Calculated properties

compound  space group  case  method  remark  result  experiment
Cu2NiPt  Cmmm, no. 65  -  GGA-PBE  -  magnetic moment per atom 0.07 μB/atom  -
In2O8V3  P4bm, no. 100  -  PBE+U  -  computed gap between occupied and unoccupied bands at the sampled k-points (may overestimate the band gap, reported as 0 below 0.1 eV) 1.98 eV  -
In8S4SeTe3  Cmm2, no. 35  -  PET-MAD-S 1.6 (machine-learned potential)  -  mean atomic volume 29.0 Å³ per atom  -
Au2FeNi4  R-3m, no. 166  -  EAM (force field)  without LO-TO splitting  top zone-centre optical mode 285 cm-1  -
Y2GeSnO7  Cm  -2.25% biaxial strain in the (010) plane  GGA-PBE  doubtful  orientationally averaged effective hole mass (harmonic average) 2.366 m_e  -
AlGa3N4  Cm  +3% shear strain between [001] and [010]  PBE0@PBE  -  computed electronic band gap 4.50 eV  Al0.25Ga0.75N (alloy): optical gap = 4.2 eV (film, nanostructure, 10 K, approximate absorption edge, waveguide layer in GaN quantum dot heterostructure, photoluminescence excitation)
TiHfSiGe  Pmm2  on the lattice of TiTaSiGe  LDA  -  computed electronic band gap 0.00 eV  -
Bi2NiO6Sr2  Cmce, no. 64  -  PBE+U  -  magnetic moment per atom 0.00 μB/atom  -
AsBiCaSn2  P3m1, no. 156  -  GGA-PBEsol  -  mean atomic volume 30.0 Å³ per atom  -
Ge8NbTa2W  Pmmm, no. 47  -  PBE+rVV10L  -  mean atomic volume 16.2 Å³ per atom  -
CoFeNiPt  Pmmm, no. 47  -  LDA  -  magnetic moment per atom 1.36 μB/atom  Fe0.25Co0.25Ni0.25Pt0.25 (alloy, Fm-3m): saturation moment per atom = 1.456 μB (50 K, isothermal magnetization curve)
HfO6Pb2Sn  P4/mmm, no. 123  -  GGA-PBE  -  ΔEf -1.87 eV per atom  -
cuprous oxide  Pn-3m, no. 224  -  PET-OMat-S (machine-learned potential)  -  mean atomic volume 13.1 Å³ per atom  volume = 12.97 Å³/atom (diffraction)
SiSn7  Cm, no. 8  -  GGA-PBEsol  -  unit-cell edge length a 16.76 angstrom; unit-cell parameter b 4.513 angstrom; unit cell dimension c 7.818 angstrom; ρ_calc 5.448 g/cm^3; nearest-neighbor distance averaged over all atoms 2.717 angstrom; lattice parameter β (conventional cell) 117.7 degrees  -
Ga4PSb3  Pmm2, no. 25  -  GGA-PBEsol  -  ρ_calc 5.349 g/cm^3; nearest-neighbor distance averaged over all atoms 2.505 angstrom; unit-cell edge length a 4.201 angstrom; unit-cell parameter b 8.416 angstrom; unit cell dimension c 5.928 angstrom; average nearest-neighbor distance at the 4-coordinate Ga site 2.576 angstrom  -
Zn2SnSiO6  R3  +2.4% biaxial strain in the (0001) plane  HSE06@PBE  -  computed electronic band gap 3.76 eV  -